USiO₄ [I4₁/amd]; DFT (PBEsol); net magnetic moment: 0.33 μB/atom
Ag5Cu3 [Amm2]; DFT (PBEsol); volume: 14.7 Å³/atom
Ag₈CuSn₃ [P3m1]; r2SCAN+SOC (remark: doubtful); density of states within about 0.4 eV of the Fermi level: 0.348 states/eV per atom
CoFe₃Ni₄ [P4/mmm]; r2SCAN meta-GGA; volume: 11.0 Å³/atom
TaTiMoPd [P4mm], sheared by +1.5% between the [100] and [001] axes; SCAN; density of states within about 0.2 eV of the Fermi level: 0.701 states/eV per atom; mean Fermi velocity: 3.644 10⁵ m/s
SnSb [R3m]; HSE06 hybrid DFT; calculated band gap: 0.00 eV; vs observed: SnSb (alloy, R-3m): band gap = 0 eV (metallic, no gap)
MgTiN₂ [I-42d]; DFT (PBEsol); mean electron effective mass: 0.82 m_e
SnCdTeSe [P4/mmm], at 2 GPa; r2SCAN meta-GGA; change in volume: -3.424 %
FeCo₇ [Fm-3m], ε_biax = +2% in the (001) plane; DFT (PBEsol); net magnetic moment: 1.72 μB/atom
Rb₂CaMgBi₂ [P-4m2]; HSE06 hybrid DFT; volume: 39.5 Å³/atom
PAt3 [R-3], +1.5% biaxial strain in the (0001) plane, other dimensions held; PET-MAD-S 1.6+D3(BJ) (machine-learned potential) (remark: doubtful: it relaxed to a cell whose proportions differ from the given one's by over 8%); energy relative to the unstrained cell: 1.368 meV/atom; mean in-plane stress, positive in tension: 0.314 GPa
C₄N₅Se₃ [P-1], ε_biax = -2% in the (001) plane; r2SCAN+rVV10; energy relative to the unstrained cell: 2.232 meV/atom; mean in-plane stress, positive in tension: -1.356 GPa